Simulation summary

Q: What does PBE give for CsTlF3 (space group Pm-3m)?
A: The bulk elastic modulus is 42 GPa.

Q: What does SevenNet-l3i5 (machine-learned potential) give for Na<sub>2</sub>Ba<sub>6</sub>BiSbO<sub>12</sub> (space group R-3)?
A: The bulk elastic modulus is 77 GPa.

Q: What does PBE+D3(BJ) give for ordered Mg<sub>0.75</sub>Hg<sub>0.25</sub>O (space group Cmmm)?
A: The bulk elastic modulus is 145 GPa.

Q: What does LDA give for fluorite-type CoSi<sub>2</sub> (space group Fm-3m)?
A: The bulk elastic modulus is 199 GPa.
Experimentally, CoSi2 (Fm-3m) has a bulk modulus of 158 GPa (298 K, 660 A film on Si(100), from fitted C11 and C12, Brillouin scattering).

Q: What does MACE-MPA-0+D3(BJ) (machine-learned potential) give for Ba<sub>2</sub>CaTi<sub>3</sub>O<sub>9</sub> (space group Cmmm)?
A: The bulk elastic modulus is 183 GPa.

Q: What does PBE give for VBO<sub>3</sub> (space group R-3c) (cell parameters taken from AlBO<sub>3</sub>)?
A: The bulk elastic modulus is 296 GPa.

Task: estimate the PBEsol result for ordered Mg<sub>0.75</sub>Hg<sub>0.25</sub>F<sub>2</sub> (space group C2/m).
Answer: bulk elastic modulus 86 GPa

Q: What does PET-MAD-S 1.6 (machine-learned potential) give for Ti<sub>2</sub>HfCN<sub>2</sub> (space group I4mm)?
A: The bulk elastic modulus is 244 GPa.

Q: What does r²SCAN give for AlB2-type MgB<sub>2</sub> (space group P6/mmm)?
A: The bulk elastic modulus is 155 GPa.
In the lab, it shows a bulk modulus of 147.2 GPa.

Task: estimate the PET-OMAD-S (machine-learned potential) result for InAl2P3 (space group I-4m2) (on the lattice of InAl2As3).
Answer: bulk elastic modulus 47 GPa

Task: estimate the PBEsol result for 4H-Cu (space group P6<sub>3</sub>/mmc).
Answer: bulk elastic modulus 166 GPa
When Cu (Fm-3m) is measured, the bulk modulus is 138 GPa (293 K).

Task: estimate the PET-OMAD-S (machine-learned potential) result for ordered Cd<sub>0.25</sub>Zn<sub>0.75</sub>S (space group P3m1).
Answer: bulk elastic modulus 70 GPa

Task: estimate the GFN1-xTB (tight binding) result for ScGa<sub>5</sub>N<sub>6</sub> (space group Cm).
Answer: bulk elastic modulus 103 GPa

Q: What does SevenNet-l3i5 (machine-learned potential) give for ScAsO4 (space group I-4)?
A: The bulk elastic modulus is 20 GPa.

Task: estimate the LDA result for Ti2S3Se (space group P3m1).
Answer: bulk elastic modulus 51 GPa

Q: What does PBEsol give for Ga<sub>2</sub>NAs (space group P-4m2)?
A: The bulk elastic modulus is 105 GPa.

Task: estimate the MACE-MPA-0 (machine-learned potential) result for In3GaSb4 (space group R3m).
Answer: bulk elastic modulus 43 GPa

Task: estimate the SevenNet-l3i5 (machine-learned potential) result for Hg<sub>2</sub>Zn<sub>4</sub>Se<sub>3</sub>Te<sub>3</sub> (space group P3m1).
Answer: bulk elastic modulus 42 GPa

Q: What does PET-MAD-S 1.6 (machine-learned potential) give for Ga<sub>3</sub>AlPBi<sub>3</sub> (space group Cm)?
A: The bulk elastic modulus is 47 GPa.

Q: What does MACE-MPA-0 (machine-learned potential) give for YGaAl<sub>2</sub>O<sub>6</sub> (space group Cm)?
A: The bulk elastic modulus is 143 GPa.

Q: What does PET-OMat-S+D3(BJ) (machine-learned potential) give for CaTe2 (space group Pa-3)?
A: The bulk elastic modulus is 34 GPa.

Task: estimate the PET-OMAD-S (machine-learned potential) result for Sn3Ge3Si4 (space group Imm2).
Answer: bulk elastic modulus 62 GPa

Task: estimate the rigid-ion Morse (force field) result for Mg<sub>4</sub>GeSiO<sub>8</sub> (space group I-4).
Answer: bulk elastic modulus 113 GPa

Task: estimate the vdW-DF-cx result for ZrSe<sub>2</sub> (space group P-3m1).
Answer: bulk elastic modulus 40 GPa

Q: What does PET-OMat-S (machine-learned potential) give for Sn3Ge4Se7 (space group C2/m)?
A: The bulk elastic modulus is 43 GPa.

Q: What does MACE-MPA-0+D3(BJ) (machine-learned potential) give for ordered Hg<sub>0.5</sub>Zn<sub>0.5</sub>Se (space group P3m1)?
A: The bulk elastic modulus is 53 GPa.

Task: estimate the PBE+U result for GeCO<sub>4</sub> (space group F-43m).
Answer: bulk elastic modulus 150 GPa

Task: estimate the PET-OMat-S+D3(BJ) (machine-learned potential) result for layered hexagonal ScN (initialized in the wurtzite phase).
Answer: bulk elastic modulus 165 GPa
Experimentally, ScN (Fm-3m) has a bulk modulus of 221 GPa (powder, synchrotron XRD in a diamond anvil cell to 53.9 GPa).

Task: estimate the PBEsol result for ScC (space group Fm-3m) (cell parameters taken from NbC).
Answer: bulk elastic modulus 261 GPa

Q: What does PET-OMat-S+D3(BJ) (machine-learned potential) give for K<sub>2</sub>MgSnF<sub>6</sub> (space group C2/m)?
A: The bulk elastic modulus is 47 GPa.

Task: estimate the PBEsol result for In<sub>2</sub>AlAs<sub>3</sub> (space group P3m1).
Answer: bulk elastic modulus 60 GPa

Task: estimate the PET-OMAD-S (machine-learned potential) result for rock-salt LaTe (space group Fm-3m).
Answer: bulk elastic modulus 78 GPa
In experiments on it, the bulk modulus is 60.6 GPa.